crystal & space group & system & method & volume [Å³/atom] & lab value \\
\hline
hexagonal Cu3PrC2 & P6/mmm & - & PBE & 12.1 & - \\
orthorhombic Al4TaTi & Amm2 & -1% biaxial strain in the (010) plane & PET-OMAD-S (machine-learned potential) & 15.5 & - \\
Ag6InSn & P4/mmm & - & PBEsol & 18.0 & - \\
löllingite (iron diarsenide) & - & - & PBEsol & 14.7 & volume = 15.24 Å³/atom (diffraction) \\